First-principles data

compound  symmetry  system  functional  calculated smallest direct gap [eV]  measured
trigonal Ga$_2$AlN$_3$  No. 156  uniaxial [11$\bar{2}$0] strain of -3%  HSE06@PBE  3.590  Ga2AlN3 (alloy, P63mc): band gap = 4.09 eV (film, photoluminescence peak)
monoclinic AlNbN$_2$Br$_2$  No. 6  biaxial ε$_∥$ = -0.5%, (100) plane  PBE0@PBE  3.980  -
ordered HfS$_{1.5}$Se$_{0.5}$  -  2D sheet  hybrid DFT (HSE06)  1.774  -
BiSb$_3$Te$_6$  -  2D sheet, in-plane ε$_{xx}$ = ε$_{yy}$ = +2%  HSEsol  1.239  -
Pb3GeO5  I4/mcm  -  DFT (PBEsol)  1.763  -
CdAs$_2$SnS$_6$  -  2D sheet  DFT (PBEsol)  1.414  -
tetragonal MgSnO$_2$  No. 99  -  DFT-LDA  1.938  -
Al2AsSb  P-4m2  +3% biaxial strain in the (001) plane  DFT-LDA  0.444  -
cadmoselite (CdSe)  -  -  HSEsol  1.357  band gap = 1.8 eV (0 K)
Ba2ZrPbO6  P4/mmm  -  HSE06@PBE  3.697  -
NaCl-type CaTe  -  uniaxial [001] strain of +2%  HSE06@PBE  3.544  -
NaZnCO3F  P-6m2  -  DFT (r2SCAN)  2.818  -
defect chalcopyrite CdGa$_2$Te$_4$  -  biaxial ε$_∥$ = +2%, (100) plane  HSE06@PBE  1.709  -
Zn2SSe  P3m1  -  hybrid DFT (HSE06)  2.542  -
hexagonal Na$_3$Sb  -  +3% [1$\bar{1}$00] uniaxial strain, lateral dimensions fixed  HSE06@PBE  0.946  Na3Sb (hexagonal, P63/mmc): band gap = 1.1 eV (n-type photocathode)
Hf2GeSiO8  Pm  -  DFT (PBEsol)  2.564  -